First-principles data

Ac5AgS4 (P4/mmm); r2SCAN+rVV10; atomic volume: 29.4 Å^3/atom
RbK2Sc9Te12 (C2/m, no. 12); r2SCAN+rVV10; atomic volume: 29.0 Å^3/atom
Ni3Ga3Si4 (Im-3m, no. 229); DFT (r2SCAN); atomic volume: 13.5 Å^3/atom
HfNTe (R-3m, no. 166); DFT (r2SCAN); atomic volume: 20.9 Å^3/atom
BiHf7Si7BO32 (Pmm2); r2SCAN+rVV10; atomic volume: 10.6 Å^3/atom
Lu6Y6Ni2CuGa3Ge6 (P21/m, no. 11); DFT (r2SCAN); atomic volume: 21.9 Å^3/atom
KTa2W2N5 (P-6m2, no. 187); DFT (PBEsol); atomic volume: 11.1 Å^3/atom
TiPdSi (Pnma, no. 62); DFT (r2SCAN); atomic volume: 14.7 Å^3/atom
MoPd25Sn6 (Pm-3m); DFT (r2SCAN); atomic volume: 15.7 Å^3/atom
TlPd2GaSe4 (P4/nmm, no. 129); hybrid DFT (HSE06); atomic volume: 23.7 Å^3/atom
MgScTa2N4 (P-3m1, no. 164); DFT (r2SCAN); atomic volume: 10.6 Å^3/atom
Sr5V3O13 (P-6, no. 174); HSEsol; atomic volume: 15.1 Å^3/atom
Y3Nb2CTe3 (P4/mmm, no. 123); r2SCAN+rVV10; atomic volume: 23.0 Å^3/atom
Ti17Ir18Sn (P4/mmm, no. 123); DFT (PBEsol); atomic volume: 14.7 Å^3/atom
Ba4CuScHf2O9Te (P4/nmm, no. 129); DFT (r2SCAN); atomic volume: 16.6 Å^3/atom
vanadyl arsenate (P4/n, no. 85); r2SCAN+rVV10; atomic volume: 11.7 Å^3/atom; vs experiment: VO(AsO4) (P21/c): volume 11.92 Å³/atom (298 K, diffraction)